First-principles data

1. monoclinic Rb2KFeF6 in C2/m: HSE06 volume 17.9 Å³ per atom [observed: Rb2KFeF6 (Fm-3m): volume 17.44 Å³/atom (293 K, diffraction)]
2. trigonal LiBF4 (lithium tetrafluoroborate) in P3121: PBE volume 13.8 Å³ per atom [observed: volume 12.67 Å³/atom (200 K, diffraction)]
3. tetragonal KMnS2 in I-4m2: r²SCAN volume 23.2 Å³ per atom
4. tetragonal Ti3Al5Ge2 in I4/mmm: r²SCAN volume 15.8 Å³ per atom
5. trigonal CaMg2MnH8 in P-3m1: r²SCAN volume 9.1 Å³ per atom
6. orthorhombic dicobalt phosphide: r²SCAN volume 10.6 Å³ per atom [observed: volume 10.92 Å³/atom (diffraction)]
7. monoclinic ThSn2O6 in C2/m: r2SCANh volume 14.3 Å³ per atom
8. tetragonal KNi4Be2As2 in P4/mmm: PBEsol volume 14.4 Å³ per atom